First-principles data

We ran LDA on a nanosheet of Bi₂O₂ClBr and found that its theoretical E_g is 2.50 eV.

When Fe10CoPd (C2/m) (+2% uniaxial strain along [010]) is calculated with HSE06, the N(E) within ~0.4 eV of E_F is 0.358 states/eV per atom, the spin polarization near the Fermi level is -41.21 % and the largest local spin magnetic moment μ_spin is 3.200 Bohr magnetons.

When ZrVS₂Se₂ (No. 187) is calculated with rVV10, the N(E) within ~0.2 eV of E_F is 0.323 states/eV per atom, the spin polarization near the Fermi level is 8.79 %, the polycrystalline shear modulus in the Voigt-Reuss-Hill approximation is 14.94 GPa, the isotropic Young's modulus in the Voigt–Reuss–Hill (VRH) scheme is 40.08 GPa, the C11 is 111.6 GPa and the C12 is 41.72 GPa.

When Ir4Pt6Ni2CuAu3 (P1) (at 6 GPa) is calculated with r²SCAN+SOC, the N(E) within ~0.4 eV of E_F is 1.012 states/eV per atom.

When PbHgS₂ (No. 122) is calculated with r2SCAN, the average electron effective mass is 0.85 m_e.

We ran EAM (force field) on W₂Co₃Ag₃ (No. 38) (+0.75% shear strain between [100] and [001]) (remark: doubtful: the cells may differ in a second way, such as a distortion that only some of them made, so their differences needn't come from the stated change) and found that its ΔE vs. the undeformed cell is -24.61 meV atom⁻¹ and its stress in shear is -3.578 GPa.

We ran r²SCAN+rVV10 on MnCo3Pt2Ni2 (P-4m2) (at 4 GPa) and found that its net spin moment is 1.43 μB per atom.

When BaMg₂Si₂O₇ (No. 15) (+2% uniaxial strain along [100]) is calculated with PBEsol (remark: without LO-TO splitting), the highest phonon wavenumber at q = 0 (without LO–TO splitting) is 1012 1/cm.

When Z phase (TaCrN) is calculated with r2SCAN, the density is 12.37 g/cm^3, the mean nearest-neighbour distance is 2.109 Å, the lattice parameter a is 2.996 Å, the c-axis lattice parameter is 7.387 Å and the first-shell ⟨d⟩ at the Cr site is 2.089 Å.

We ran PBEsol on Y₂RuZnC (No. 123) (-1% biaxial strain in the (100) plane) and found that its N(E) within ~0.2 eV of E_F is 0.316 states/eV per atom, its ΔE vs. the undeformed cell is 4.241 meV atom⁻¹ and its ⟨σ_∥⟩ (tension positive) is -3.744 GPa.

When In₄GaN₄As (No. 119) is calculated with HSE06, the theoretical E_g is 0.00 eV.

We ran HSEsol on Pd₃Cu₂In₂ (No. 166) (+1% biaxial strain in the (0001) plane) and found that its theoretical E_g is 0.00 eV.

When Mn₅C₂ (No. 15) is calculated with PET-OMat-S (machine-learned potential), the atomic volume is 9.1 A^3/atom. When it is measured, the volume is 9.66 Å³/atom (298 K, diffraction).

We ran SevenNet-l3i5 (machine-learned potential) on Sr2RuZrO6 (P4/mmm) and found that its atomic volume is 13.7 A^3/atom.

When UCu₂P₂ (No. 164) (+2.25% biaxial strain in the (10-10) plane) is calculated with PBEsol+SOC, the theoretical E_g is 0.00 eV.

We ran HSE06 on lithium orthotantalate (No. 31) and found that its maximum distance from Ta to its first-shell neighbors is 1.855 Å.

We ran HSE06 on NaAuC₂ (No. 123) (+2% biaxial strain in the (001) plane) and found that its strain perpendicular to the (001) plane is -0.025 %.

When MoPt2-type VPt₂ is calculated with BEEF-vdW, the enthalpy of formation is -0.51 eV atom⁻¹. In experiments on it, the formation enthalpy is -111.6 kJ/mol (direct synthesis calorimetry at 1473 K).

When PdNi₂In (No. 119) is calculated with AM05 (remark: doubtful: it includes the strain energy of another functional's geometry), the enthalpy of formation is -0.13 eV atom⁻¹.

We ran r²SCAN0 on K2NbVS4 (P-6m2) and found that its theoretical E_g is 1.23 eV.

When AlTa₂W₈ (No. 12) is calculated with HISS, the atomic volume is 16.0 A^3/atom.

We ran SCAN+rVV10 on tin monoxide (No. 29) (-1.5% uniaxial strain along [100]) and found that its average electron effective mass is 0.46 m_e.

When Ca2CoPO6 (Fm-3m) is calculated with MS-B86bl, the net spin moment is 0.40 μB per atom.

When vanadium digermanide (No. 180) (+2% biaxial strain in the (0001) plane) is calculated with LDA (remark: doubtful: the average over energy may be far from the value at the Fermi level itself, and can even change the other way), the N(E) within ~0.2 eV of E_F is 0.602 states/eV per atom.